C$_{5}$Si$_{7}$ in P3m1, no. 156, at 4.5 GPa by MEAM (force field) => volume 11.4 Å³/atom
ZrTi7N8 in P2/m, +3.6% uniaxial strain along [001] by GFN1-xTB (tight binding) => volume 9.4 Å³/atom
Zn5C2Te in P-62m by MACE-MPA-0+D3(BJ) (machine-learned potential) => bulk modulus 61 GPa
In$_{2}$N$_{4}$ScY in P3m1, no. 156, +1.5% biaxial strain parallel to (11-20) by DFT (r2SCAN) => volume 16.1 Å³/atom
BGaIn$_{2}$N$_{4}$ in Cm, no. 8 by HSE06@PBE => calculated band gap 1.29 eV
ordered Hf$_{0.5}$Ti$_{0.5}$O$_{2}$ in P-4m2, no. 115, at 6 GPa by DFT (PBEsol) (remark: doubtful) => electron effective mass 1.00 m_e
HfO$_{8}$Si$_{3}$ in C2/m, no. 12, +1.5% [010]/[100] shear strain by HSE06@PBE => calculated smallest direct gap 5.511 eV
rocksalt scandium bismuthide by revPBE => density of states within about 0.2 eV of the Fermi level 0.195 states/eV per atom, mean Fermi velocity 5.938 10⁵ m/s, shear modulus (Hill average) 29.28 GPa, Young's modulus (Hill average) 74.75 GPa, elastic constant C11 124.2 GPa, elastic constant C12 21.43 GPa
Fe$_{5}$Ni in Cmmm, no. 65, -0.75% biaxial strain parallel to (001) by EAM (force field) => volume 11.2 Å³/atom
AsCoO$_{2}$S in Pmm2, no. 25, at 4.5 GPa by DFT-LDA => magnetic moment 0.00 μB/atom
Al$_{2}$GaO$_{6}$Y in Pm, no. 6 by SevenNet-0 (machine-learned potential) => formation energy -2.74 eV/atom
AgCu$_{2}$In in P-3m1, no. 164 by PET-OMat-S (machine-learned potential) => bulk modulus 83 GPa
NbO$_{6}$Zr$_{2}$ in P-3m1, no. 164 by r2SCAN+D3(BJ)-ATM (remark: doubtful: the average over energy may be far from the value at the Fermi level itself, and can even change the other way) => density of states within about 0.2 eV of the Fermi level 0.673 states/eV per atom
ordered Si$_{0.5}$Ge$_{0.5}$ in I-4m2, no. 119 by DFT (r2SCAN) => density of states within about 0.2 eV of the Fermi level 0.339 states/eV per atom, mean Fermi velocity 13.72 10⁵ m/s
ordered CdSe$_{0.5}$Te$_{0.5}$ in P-4m2, no. 115, -0.8% biaxial strain parallel to (001) by PET-OMAD-S+D3(BJ) (machine-learned potential) => lowest optical phonon at the zone centre (negative if imaginary) 28.06 cm⁻¹
silver gallium telluride in I-42d, no. 122 by WC => volume 29.8 Å³/atom [measured: volume 29.51 Å³/atom (diffraction)]
Ru11Pt in Pmm2, +0.75% uniaxial strain along [100] by PET-OMat-S (machine-learned potential) => energy relative to the unstrained cell 1.043 meV/atom, uniaxial stress, positive in tension 3.168 GPa
Nb4S3Se3Te2 in P3m1 by optB88-vdW => calculated band gap 0.00 eV
SbSeI in Pnma, +1% uniaxial strain along [100], other dimensions held by PBEsol+D3(BJ) (remark: doubtful: it includes the strain energy of another functional's geometry) => energy relative to the unstrained cell 4.009 meV/atom
AsCrILi in P3m1, no. 156 by HSEsol => largest spin moment on one atom 3.401 μB
CsF$_{13}$P$_{4}$ in I-4, no. 82, uniaxial strain ∥ [001]: -2.25% by SevenNet-l3i5 (machine-learned potential) => volume 17.6 Å³/atom
Co$_{7}$Mn in P4/mmm, no. 123, +1.2% biaxial strain parallel to (001) by DFT (PBE) => magnetic moment 1.44 μB/atom
CuPt-ordered InP$_{0.5}$As$_{0.5}$, -1.5% biaxial strain parallel to (10-10) by DFT (r2SCAN) => volume 26.6 Å³/atom
ordered GaP$_{0.75}$As$_{0.25}$ in Amm2, no. 38, lattice fixed to that of Ga$_{4}$P$_{3}$Sb by hybrid DFT (HSE06) => calculated smallest direct gap 1.491 eV
thortveitite-type indium germanate, uniaxial [001] strain of +2.4%, laterally clamped by PBE+D3 => hole mass (harmonic mean over directions) 1.360 m_e
Au$_{4}$CuIn$_{2}$Sn in Pmm2, no. 25 by DFT (PBEsol) (remark: doubtful: the k-mesh, or the interpolation on it, may be too coarse) => density of states within about 0.2 eV of the Fermi level 0.340 states/eV per atom
wurtzite AlN in P63mc, +2.4% shear strain between [0001] and [1-100] by DFT (PBE) => energy relative to the unstrained cell 2.142 meV/atom, shear stress 2.689 GPa
As$_{3}$B$_{4}$Sb in Cm, no. 8 by AM05 => volume 14.9 Å³/atom
PZT 50/50 in R3m, no. 160, uniaxial strain ∥ [0001]: -2% by PET-MAD-S 1.6 (machine-learned potential) => energy relative to the unstrained cell 2.952 meV/atom, uniaxial stress, positive in tension -3.491 GPa
FPW in P-6m2, no. 187, at 1 GPa by PBE+D3(BJ) => volume 14.5 Å³/atom
rocksalt hafnium nitride in Fm-3m, no. 225 by SevenNet-l3i5 (machine-learned potential) => formation energy -1.79 eV/atom [measured: formation enthalpy -88.2 kcal/mol, or -1.91 eV/atom (B1, 298 K)]
PdAs in Cmc21 by vdW-DF2 => formation energy -0.12 eV/atom